Computed values

Q: What does r2SCAN+rVV10 give for AcPaO4 (space group R-3m)?
A: The bulk modulus is 184 GPa, the shear modulus G is 72 GPa and the Young's modulus E is 192 GPa.

Task: estimate the r²SCAN result for orthorhombic CePtGa₂ (space group Cmcm).
Answer: crystal density 10.20 g/cm3, formation energy with respect to competing phases 17 meV atom⁻¹, cohesion energy 4.77 eV/atom and DOS(EF) 0.77 per eV per atom

Q: What does r2SCAN+rVV10 give for the neutral Cd vacancy in tetragonal Cs₂CdS₂ (space group I4/mmm) (Cd-rich)?
A: The formation enthalpy is 1.66 eV.

Q: What does r²SCAN give for SrCu2Si2 (space group I4/mmm)?
A: The V/N is 17.2 Å³/atom.
Experimentally, it has a volume of 17.64 Å³/atom (diffraction).

Q: What does r²SCAN give for CsLa2H2S2 (space group P-3m1)?
A: The crystal density is 4.50 g/cm3, the formation energy with respect to competing phases is 51 meV atom⁻¹, the cohesion energy is 4.27 eV/atom and the DOS(EF) is 0.17 per eV per atom.

Q: What does our DFT code (PBEsol) give for HfO2: monoclinic HfO2 with 1 N and 1 Si added, and 1 O removed, in charge state +2, structure 9fcd82?
A: The energy relative to the starting structure is -1.30 eV.

Q: What does r²SCAN give for RaBaO2 (space group P-3m1)?
A: The enthalpy of formation is -2.64 eV/atom.

Q: What does r²SCAN give for rhombohedral copper(I) hexafluoroarsenate (space group R3̄)?
A: The crystal density is 4.06 g/cm3, the formation energy with respect to competing phases is 94 meV atom⁻¹ and the cohesion energy is 3.52 eV/atom.

Task: estimate the B3LYP-D3(BJ) result for dimethylgermanium dimethoxide (200 °C).
Answer: transition-state (TS) energy for the reaction on oxide 0.32 eV and ΔE_rxn on oxide -0.27 eV

Q: What does VASP (PBEsol with hybrid band edges) give for InSe, doped with 10^17.8 cm⁻³ Cd, grown at 650 °C with anion share 0.9?
A: The log10 of the free hole concentration p in cm⁻³ is 1.415 and the log10 of the compensating charge density in e/cm³ is 17.9.

Task: estimate the r2SCAN with spin-orbit coupling result for rhombohedral Li₂ZrI₆ (space group R3̄).
Answer: r²SCAN band gap including spin–orbit coupling 1.67 eV

Task: estimate the GGA-PBEsol result for (2/3 NC + 1/3 P)/3C-SiC(111) (C face, ε = +2.5%) (remark: counted from the hydrogen-terminated face).
Answer: surface stress change -5.19 N/m

Q: What does r2SCAN+rVV10 give for trigonal Tl₂MgS₂ (space group P3̄m1)?
A: The net magnetization is 0.00 μB per atom.

Task: estimate the HSE result for rhombohedral Ca₃Cu₂P₂S (space group R3̄m).
Answer: computed electronic band gap 0.60 eV

Q: What does r²SCAN give for orthorhombic PdGa (space group Pnma)?
A: The crystal density is 9.24 g/cm3, the cohesion energy is 4.03 eV/atom and the DOS(EF) is 0.421 per eV per atom.

Q: What does HSE give for rhombohedral Sr₂BiGaO₆ (space group R3̄)?
A: The computed lowest direct bandgap is 1.95 eV.

Task: estimate the HSE result for CuScSe2 (space group C2/m).
Answer: computed electronic band gap 1.54 eV

Q: What does r2SCAN ΔSCF with a full core hole give for the Si(O)(O)–Si dimer bearing HO on the left and CH₃ on the right (+0.5% applied strain)?
A: The Si 2p XPS shift of the left-hand atom is 2.61 eV and the Si 2p chemical shift for the right-hand atom is 0.47 eV.

Task: estimate the HSE result for tetragonal Lu₂PoO₂ (space group I4/mmm).
Answer: computed lowest direct bandgap 2.22 eV

Q: What does PET-MAD, on structures that it relaxed and DFT didn't give for the (010) surface of MAB phase Mo2AlB2 (space group Cmmm) (remark: on (010), nearest to Al and Mo)?
A: The activation energy for dissociative chemisorption of N₂(g) (ML potential energies and geometries) is 0.62 eV.

Task: estimate the HSE result for hexagonal CsSb₄O₆I (space group P6/mmm).
Answer: computed lowest direct bandgap 3.62 eV

Q: What does r²SCAN give for tetragonal CaLa (space group P4/mmm)?
A: The crystal density is 3.70 g/cm3, the formation energy with respect to competing phases is 117 meV atom⁻¹, the cohesion energy is 2.89 eV/atom and the DOS(EF) is 1.54 per eV per atom.

Task: estimate the HSE result for threefold vacancy beside Sn and Y in ZrO2 at Δμ(O) = −3 eV.
Answer: thermal trap depth (1st electron) 1.69 eV, E_rel (first electron) 1.63 eV, optical depth of the first trapped electron 3.32 eV and binding energy (BE) 1.13 eV

Q: What does r²SCAN give for tetragonal Tb₂MgNi₂ (space group P4/mbm)?
A: The crystal density is 7.62 g/cm3, the formation energy with respect to competing phases is 2 meV atom⁻¹ and the DOS(EF) is 0.73 per eV per atom.